Computed values

We ran DFT-r2SCAN on Rh<sub>3</sub>P<sub>2</sub> in No. 115 and found that its volume is 14 Å3/atom. When LiCrGeO4 in P4122 is calculated with r2SCAN+U, the volume is 10 Å3/atom. We ran r2SCANh on BaBi<sub>2</sub>O<sub>6</sub> in No. 193 and found that its volume is 17 Å3/atom. We ran r2SCAN+rVV10 on Be<sub>2</sub>(BO<sub>3</sub>)Br in No. 143 and found that its volume is 14 Å3/atom. When Zn2MnWO6 in R3 is calculated with r2SCAN+U, the volume is 11 Å3/atom. When CuMnVO<sub>5</sub> in No. 15 is calculated with DFT-r2SCAN, the volume is 12 Å3/atom. We ran DFT-r2SCAN on TiMoF<sub>6</sub> in No. 14 and found that its volume is 14 Å3/atom. We ran DFT-r2SCAN on Ho<sub>4</sub>OsZn<sub>3</sub> in No. 123 and found that its volume is 21 Å3/atom. When BaIn<sub>2</sub>Sb<sub>2</sub> in No. 194 is calculated with r2SCAN+rVV10, the volume is 35 Å3/atom. We ran DFT-r2SCAN on LiFeN in Pmn21 and found that its volume is 11 Å3/atom. We ran r2SCAN+U on tetragonal spinel Mn<sub>2</sub>FeO<sub>4</sub> and found that its volume is 11 Å3/atom. We ran DFT-PBE on Rh<sub>2</sub>Ir<sub>2</sub>Be<sub>3</sub>B in No. 65 and found that its volume is 11 Å3/atom. We ran DFT-PBE on MgCo<sub>6</sub>Ge<sub>6</sub> in No. 191 and found that its volume is 13 Å3/atom. When it is measured, the volume is 13.27 Å³/atom (diffraction). We ran DFT-r2SCAN on TlCu<sub>2</sub>VO<sub>4</sub> in No. 137 and found that its volume is 17 Å3/atom. We ran DFT-r2SCAN on Na<sub>5</sub>VO<sub>4</sub>F<sub>2</sub> in No. 4 and found that its volume is 14 Å3/atom. We ran DFT-r2SCAN on Ba<sub>2</sub>AcBiO<sub>6</sub> in No. 14 and found that its volume is 18 Å3/atom.